Calculated properties

C3 Si3 Sn2 (space group #6), +0.5% biaxial strain in the (100) plane by r2SCAN → volume 15 Å³/atom
As1 Nb1 Sb1 Ta1 (space group #7) by PBEsol → volume 19 Å³/atom
Al1 Au1 La1 Si2 (space group #107) by HSE06 → density of states within about 0.2 eV of the Fermi level 0.216 states/eV per atom
As1 Cs3 O4 (space group #173), on the lattice of Tl3AsO4 by LDA → calculated band gap 3.0 eV
Al2 Ge1 La1 Zn1 (space group #42) by PET-OMAD-S (machine-learned potential) → highest zone-centre vibration of the computed cell 309.4 cm⁻¹
Ba1 Ca1 Cu1 (space group #107) by rMS-RPBEl → volume 35 Å³/atom
Cl6 Cs2 Hg1 Sn1 (space group #148) by HSEsol (remark: doubtful) → mean electron effective mass 0.25 m_e
Al4 Ge2 La1 Pt1 (space group #166), on the lattice of LaNiAl4Ge2 by HSE12 → calculated band gap 0.0 eV
Au1 C2 Hf4 P1 (space group #187) by PBEsol → formation energy -1.0 eV/atom
anti-Ruddlesden-Popper Ba4Bi2O by HSE06 → lattice constant a 5.298 Å, lattice constant c 18.64 Å, density 6.242 g/cm³, mean distance to the nearest neighbour 3.062 Å, mean distance from Ba to its nearest neighbour 2.910 Å; vs lab value: a = 5.266 Å (single crystal, 298 K, single-crystal X-ray diffraction)
FrMgI3 (space group P63/mmc) by optB88-vdW → formation energy -1.6 eV/atom
SrCaAlTaO6 (space group F-43m) by LDA → highest zone-centre vibration of the computed cell 915.0 cm⁻¹